Computed values

PBEsol run on Li2O (space group Fm-3m) finished: ΔHf = -1.87 eV atom⁻¹ [measured: formation enthalpy -597.9 kJ/mol (cubic, 298.15 K)]
r²SCAN run on RbLuO2 (space group I-42d) finished: ΔHf = -2.84 eV atom⁻¹
r²SCAN run on CaNiAsH2 (space group P6_3/mmc) finished: ΔHf = -0.62 eV atom⁻¹
r²SCAN run on Pt4SiH2 (space group I4/mmm) finished: ΔHf = -0.32 eV atom⁻¹
r2SCAN+rVV10 run on Cs2Na2TiTe4 (space group P4_2/mcm) finished: ΔHf = -1.12 eV atom⁻¹
r²SCAN run on BeV2O6 (space group C2) finished: ΔHf = -2.56 eV atom⁻¹
r2SCAN+rVV10 run on CsYTe2 (space group R-3m) finished: ΔHf = -1.66 eV atom⁻¹
r²SCAN run on NaTaO2F2 (space group Pnc2) finished: ΔHf = -3.18 eV atom⁻¹
PBEsol run on LaCuIn (space group P-62m) finished: ΔHf = -0.40 eV atom⁻¹
r²SCAN run on K2O2 (potassium peroxide) (space group P-62m) finished: ΔHf = -1.15 eV atom⁻¹ [measured: K2O2 (Cmce): formation enthalpy -494.8 kJ/mol (298 K, Kubaschewski thermochemical tables)]
r2SCAN+rVV10 run on K3AuS3 (space group Immm) finished: ΔHf = -0.95 eV atom⁻¹
r2SCAN+rVV10 run on K2SiTe4 (space group P-1) finished: ΔHf = -0.67 eV atom⁻¹
r2SCAN+rVV10 run on Al(SCN)S (space group Pmn2_1) finished: ΔHf = -0.49 eV atom⁻¹
r²SCAN run on MgZn3Ti2O8 (space group C2/c) finished: ΔHf = -2.56 eV atom⁻¹
r²SCAN run on Pd5GaSn2 (space group I4/mcm) finished: ΔHf = -0.53 eV atom⁻¹
r2SCAN+rVV10 run on RbAsSe2 (space group P-1) finished: ΔHf = -0.69 eV atom⁻¹
r²SCAN run on NaVWO6 (space group Cm) finished: ΔHf = -2.40 eV atom⁻¹
PBEsol run on CrB-type ZrPt finished: ΔHf = -1.10 eV atom⁻¹ [measured: formation enthalpy -190 kJ/mol]
r2SCAN+rVV10 run on Ba2MgCl6 (space group P-62m) finished: ΔHf = -2.63 eV atom⁻¹
r2SCAN+rVV10 run on Li6MgO (space group R-3m) finished: ΔHf = -0.70 eV atom⁻¹
r²SCAN run on HfTi2Ta2Sb (space group P4/mmm) finished: ΔHf = -0.18 eV atom⁻¹
PBEsol run on ThVB4 (space group Pbam) finished: ΔHf = -0.71 eV atom⁻¹
r2SCAN+rVV10 run on Li5Cd3 (space group P6_3/mcm) finished: ΔHf = -0.14 eV atom⁻¹
r²SCAN run on MgCoRh2 (space group Fm-3m) finished: ΔHf = -0.21 eV atom⁻¹
r²SCAN run on TbB2 (space group P6/mmm) finished: ΔHf = -0.62 eV atom⁻¹
r²SCAN run on Li2Al2Si (space group Fdd2) finished: ΔHf = -0.04 eV atom⁻¹
r²SCAN run on CaCoSi2 (space group Cmcm) finished: ΔHf = -0.47 eV atom⁻¹
r2SCAN+rVV10 run on Pb2HgO2F2 (space group C2/m) finished: ΔHf = -1.56 eV atom⁻¹
r2SCAN+rVV10 run on La2NiN2 (space group I4/mmm) finished: ΔHf = -1.30 eV atom⁻¹
r²SCAN run on NaCu3Te2 (space group R-3m) finished: ΔHf = -0.29 eV atom⁻¹
HSE06 run on YAgO2 (space group R-3m) finished: ΔHf = -2.37 eV atom⁻¹
r²SCAN run on YThRu4 (space group F-43m) finished: ΔHf = -0.29 eV atom⁻¹